Computed values

When the YGa3Al2 (11-20) surface [P-3m1, trigonal] (11.3 Å slab) is calculated with vdW-DF-C09 (remark: doubtful: it includes the strain energy of another functional's geometry), the γ_surf is 1.22 J/m2.
When Al4GaB7P12 [P3m1] (far pair) is calculated with DFT (r2SCAN) (remark: doubtful: the reference from which the result counts may be unsound), the E(pair) − E(isolated defects) is -0.609 eV.
Experimentally, Nb2AlC (P63/mmc) has a band gap of 0 eV (a metal, no gap). When Nb2AlC MAX phase is calculated with vdW-DF-C09, the theoretical bandgap energy is 0.00 eV.
We ran DFT-PBEsol on the (001) surface of MoAl [Fd-3m] (4.6 Å film) and found that its γ_surf is 2.58 J/m2.
When the point defect V_Hf⁰ (site 3 of 3) in Hf5ZrN5 [C2/m, monoclinic] (33-atom simulation cell) is calculated with DFT (r2SCAN), the N(E) within ~0.4 eV of E_F is 0.339 states/eV per atom.
When Co3PdZr2Si4 [C222] is calculated with TPSS (remark: doubtful: it includes the strain energy of another functional's geometry), the formation energy is -0.81 eV per atom.
We ran SevenNet-0 (machine-learned potential) on the CaZnGe (11-20) surface [P63/mmc, hexagonal] (8.5 Å slab) and found that its γ_surf is 0.83 J/m2.
We ran DFT-PBEsol on the point defect V_P⁰ (site 4 of 4) in InAl2BP4 [Pm, monoclinic] (32 atoms per supercell, pure elements as reference) and found that its energy of formation is 1.81 eV.
We ran DFT (r2SCAN) on a neutral Pd vacancy (site 2 of 4) in Mg2TiPd9 [P4/mmm] (48-atom cell) and found that its average displacement of first-nearest-neighbor atoms away from the defect site is -0.038 Å and its largest host-atom relaxation distance is 0.061 Å.
We ran r2SCAN+rVV10 on W4Ag [I4/m, tetragonal] and found that its N(E) within ~0.4 eV of E_F is 0.730 states/eV per atom.
We ran r2SCAN+rVV10 on the point defect V_Se⁰ (site 7 of 8) in Ti2NbMoSe8 [Cm, monoclinic] (24-atom simulation cell) and found that its total spin moment per cell is 0.001 μB.
When the point defect Na_Ag in Ti2Ag [I4/mmm, tetragonal] (20% Na-doped) is calculated with r2SCAN+SOC, the N(E) within ~0.4 eV of E_F is 0.763 states/eV per atom.
When the (110) surface of Gd3CuO6 [P-1] (5.9 Å film) is calculated with DFT (r2SCAN) (remark: doubtful: the cells may differ in a second way, such as a distortion that only some of them made, so their differences needn't come from the stated change), the conduction band minimum below the vacuum level is 4.57 eV.
When a neutral Ni-on-Pt antisite in PtNi3Al4 [I4/mmm] (32-atom cell) is calculated with vdW-DF-cx, the N(E) within ~0.4 eV of E_F is 0.428 states/eV per atom.
When TiSiO4 [P63mc, hexagonal] is calculated with MACE-MPA-0 (machine-learned potential), the formation energy is -3.04 eV per atom.
We ran DFT-PBEsol on the point defect I_S in a sheet of ZrS2 (site fraction 1/24) (remark: doubtful) and found that its electron work function is 5.07 eV.
When the (110) surface of Rh2ZnGe [P4/mmm] (6.4 Å film) is calculated with BEEF-vdW, the N(E) within ~0.2 eV of E_F is 0.491 states/eV per atom.
We ran DFT-PBEsol on the point defect Si_As (site 3 of 6) in In2Al5As6Sb [R3m, rhombohedral] (16.7% Si-doped) and found that its theoretical ε(lowest unoccupied) − ε(highest occupied) is 0.000 eV.
When P substituting for C (site 3 of 3) in Si6C5Ge [C222] (1 in 20) is calculated with hybrid DFT (HSE06) (remark: doubtful: it includes the strain energy of another functional's geometry), the substitutional energy is 0.78 eV.
We ran DFT (r2SCAN) on the ordered Sn0.25Ge0.75 (11-20) surface [R3m, rhombohedral] (H-passivated thin film, t = 8.3 Å) and found that its surface energy γ relative to the bulk crystal and gas-phase H2 is 0.329 J/m2.
When the point defect Rb_Ba in KBaSb [P63/mmc, hexagonal] (site fraction 1/12) is calculated with hybrid DFT (HSE06), the theoretical maximum gap around the Fermi energy is 0.875 eV and the theoretical ε(lowest unoccupied) − ε(highest occupied) is 0.000 eV.
When Sn substituting for In in MgZr2In [P4/mmm] (1 in 8) is calculated with hybrid DFT (HSE06), the N(E) within ~0.4 eV of E_F is 0.667 states/eV per atom.
We ran HISS+SOC on the (010) surface of AgCdGaTe3 [Cm] (8.9 Å film) and found that its theoretical E_g^dir is 2.255 eV.
We ran PET-MAD-S 1.6 (machine-learned potential) on Rb3KZnP2 [R3m, rhombohedral] and found that its G_H is 6.82 GPa, its isotropic Young's modulus in the Voigt–Reuss–Hill (VRH) scheme is 18.03 GPa, its highest Γ-point phonon frequency of the simulation cell is 417.9 cm-1, its excess enthalpy over a mechanical mixture of R-3m K4ZnP2 and R-3m Rb4ZnP2 is 4.882 meV atom⁻¹, its VRH Poisson's ratio is 0.321 and its polycrystalline longitudinal sound velocity is 3.099 km/s.